We ran PBEsol on K6Si2O7 in P21/c (+2.4% uniaxial strain parallel to [010]) and found that its total energy per atom referenced to zero strain is 1.781 meV/atom and its uniaxial normal stress (compression negative) is 1.377 GPa.
When Ag2LiBN2 in I4/mmm is calculated with rSCAN, the near-Fermi-level density of states (DOS, window half-width ≈ 0.2 eV) is 0.149 states/eV per atom.
In the lab, unstrained InSe (gamma (layered), R3m) shows a highest zone-centre phonon of 227 cm⁻¹ (Raman). We ran PBE+D3(BJ) on indium selenide (InSe) in R3m (+0.75% (0001) biaxial strain) (remark: without LO-TO splitting) and found that its top zone-centre optical mode is 221 1/cm.
We ran PBE on TaNb4CN4 in P3m1 and found that its average volume per atom is 11.0 A^3/atom.
When Ga3AlB4N4As4 in P-6m2 is calculated with PBE+D3(BJ), the lattice parameter a is 6.564 Å, the lattice constant c is 6.670 Å, the mass per unit volume is 4.237 g cm⁻³ and the mean distance to the closest neighbouring atom is 1.888 Å.
We ran MS2 on GaAl2 in I4/mmm (at 7.5 GPa) and found that its average volume per atom is 15.3 A^3/atom.
We ran PET-MAD-S 1.6 (machine-learned potential) on a 2D form of nickel platinum oxide (NiPtO4) (in-plane εxx = εyy = +1%) and found that its total energy per atom referenced to zero strain is 2.304 meV/atom and its mean normal membrane stress (tension positive) is 1.451 N/m.
We ran SevenNet-l3i5 (machine-learned potential) on Pb3Tl2O5F2 in I4/mmm (remark: without LO-TO splitting) and found that its top zone-centre optical mode is 536 1/cm.
When the Ti-W-Co-Al compound TiWCoAl in Pmmm is calculated with PET-OMat-S (machine-learned potential), the E_f is -0.16 eV/atom.
When L12 TiPt3 in Pm-3m is calculated with PBE, the Voigt–Reuss–Hill shear modulus is 110.3 GPa, the E_VRH is 286.4 GPa, the elastic stiffness constant C11 is 341.2 GPa, the elastic stiffness constant C12 is 183.9 GPa, the elastic stiffness constant C44 is 138.3 GPa and the unscreened plasma energy averaged over polarisation directions is 2.405 eV.
When HfTaSi2 in Pmm2 (at 2.5 GPa) is calculated with revPBE, the near-Fermi-level density of states (DOS, window half-width ≈ 0.4 eV) is 0.456 states/eV per atom.
When sodium molybdenum selenide (NaMo6Se8) in R-3 (pressurized to 4 GPa) is calculated with PBEsol, the calculated E_gap is 0.00 eV.
As measured, unstrained PtMn (P4/mmm) has a volume of 13.79 Å³/atom (diffraction). When L10 PtMn (+1% (001) biaxial strain) is calculated with PBEsol (remark: doubtful: the run may have ended in a false, metastable or unconverged electronic or spin state), the average volume per atom is 14.0 A^3/atom.
When molybdenum chromium sulfide (MoCrS4) in P-6m2 (+2.4% (0001) biaxial strain) is calculated with r2SCAN+rVV10 (remark: without LO-TO splitting), the top zone-centre optical mode is 486 1/cm.
When titanium niobium tungsten nitride (Ti3Nb2WN6) in Cmmm is calculated with PET-OMat-S (machine-learned potential), the frequency of the lowest Γ-point optical mode (negative values denote imaginary frequencies) is -212.1 1/cm.
We ran PBEsol on HfTiO2 in P-6 and found that its average volume per atom is 11.2 A^3/atom.
When GeSi5 in I-4m2 (pressurized to 2 GPa) is calculated with PBEsol, the frequency of the lowest Γ-point optical mode (negative values denote imaginary frequencies) is 103.7 1/cm.
Experimentally, ZnSe0.5Te0.5 (alloy, F-43m) has a band gap of 2.12 eV. We ran PBEsol on Zn2SeTe in P-4m2 and found that its calculated E_gap is 0.94 eV.
We ran PBEsol on lead ruthenium tin oxide (Pb2RuSnO6) in P4/mmm and found that its average volume per atom is 12.8 A^3/atom.
In the lab, unstrained CoSn2 (C16 (CuAl2 type), I4/mcm) shows a = 6.361, c = 5.452 Å (X-ray diffraction). We ran PBEsol on the Co-Sn compound CoSn2 in I4/mcm (+1.5% (001) biaxial strain) and found that its lattice parameter a is 6.372 Å, its lattice constant c is 5.352 Å, its mass per unit volume is 9.057 g cm⁻³, its mean distance to the closest neighbouring atom is 2.710 Å, its shortest Co nearest-neighbour distance is 2.676 Å and its largest Co–ligand distance in the first coordination shell is 2.727 Å.
When strontium zirconium hafnium oxide (Sr2ZrHfO6) in P4/mbm is calculated with MACE-MPA-0 (machine-learned potential), the average volume per atom is 14.2 A^3/atom.
When tetragonal rutile SnO2 (-1.2% (110) biaxial strain) is calculated with r2SCAN+D3(BJ), the total energy per atom referenced to zero strain is 6.258 meV/atom and the mean biaxial stress (tension positive) is -7.141 GPa.
Experiment gives unstrained ZnS (β, F-43m) a static permittivity of 8.3. When zinc-blende ZnS in F-43m (+1% uniaxial strain along [110]) is calculated with PBE, the ε(0) is 9.4.
When the Pd-Au compound PdAu3 in Pm-3m (lattice fixed to that of NiAu3) is calculated with PBE (remark: doubtful), the Fermi-surface average of vF is 9.207 10⁵ m/s.
When the Pt-Ni-Au compound PtNiAu2 in P2/m is calculated with PBE, the maximum spin magnetic moment on a single atom is 0.520 Bohr magnetons.
We ran PBEsol on Ga3PAs2 in Imm2 and found that its average volume per atom is 21.8 A^3/atom.
In experiments on unstrained CaK2C2O6 (R-3m), the volume is 13.83 Å³/atom (diffraction). When CaK2C2O6 in R-3m (-1.5% (0001) biaxial strain) is calculated with MACE-MPA-0 (machine-learned potential), the average volume per atom is 14.5 A^3/atom.
We ran PET-OMat-S (machine-learned potential) on iridium cobalt silicide (IrCoSi2) in P4/mmm (remark: doubtful: it relaxed to a cell whose proportions differ from the given one's by over 8%) and found that its elastic stiffness constant C44 is 40.50 GPa and its Hill-averaged Poisson ratio is 0.395.
When AlIn2N2As in Pm (under biaxial strain of +1.6% in the (010) plane, other dimensions fixed) is calculated with revPBE, the near-Fermi-level density of states (DOS, window half-width ≈ 0.4 eV) is 0.130 states/eV per atom.
We ran revTPSS on KLaTi2O6 in Amm2 and found that its electron effective mass is 0.96 m₀.
When L12 PdFe3 in Pm-3m is calculated with SevenNet-l3i5 (machine-learned potential), the E_f is -0.02 eV/atom.
We ran GFN1-xTB (tight binding) on Al5P3As2 in I-4m2 (-1.5% (110) biaxial strain) and found that its average volume per atom is 21.2 A^3/atom.